DFT results

zinc-blende GaN [F-43m], (110) surface, 6.4 Å film; PBE0@PBE; calculated band gap: 3.3 eV [measured: bulk GaN (cubic, F-43m): band gap 3.23 eV (300 K)]
CdMgO₂(101̄0) surface [R3̄m], 4.5 Å slab; r²SCAN (remark: doubtful: so small a gap may close between the k-points); calculated band gap: 0.0 eV
bcc K(110) surface, 14.9 Å slab; WC; calculated band gap: 0.0 eV [measured: bulk K (Im-3m): band gap 0 eV (a metal, no gap)]
Y2Al3In3N8 [R-3m]; WC; calculated band gap: 1.4 eV
GaScO3 [P3m1], sheet, 4 layers; r²SCAN+rVV10; calculated band gap: 0.0 eV
BP [P63/mmc], sheet, 1 layer; HSE06; calculated band gap: 1.4 eV [measured: bulk BP (F-43m): band gap 2.0 eV (298 K)]
t-ZrO₂(100) surface, 5.4 Å slab; HSE06@PBE; calculated band gap: 4.5 eV [measured: bulk ZrO2 (tetragonal, P42/nmc): band gap 5.8 eV]
InGaSb₂(112̄0) surface [P3m1], 4.4 Å slab; AM05; calculated band gap: 1.4 eV [measured: bulk Ga0.5In0.5Sb (alloy, F-43m): band gap 0.43 eV]
InAl₂As₂Sb [Imm2]; r²SCAN+D3(BJ); calculated band gap: 1.0 eV
KNaTiO₃ [C2/c]; AM05; calculated band gap: 3.7 eV
clinocervantite (SbO₂), (001) surface, 6.5 Å slab; revPBE; calculated band gap: 0.0 eV [measured: bulk SbO2 (phase not stated): optical gap 2.95 eV (UV spectroscopy)]
IrCS₄(010) surface [P2₁/c], 5.7 Å slab; PBEsol; calculated band gap: 0.0 eV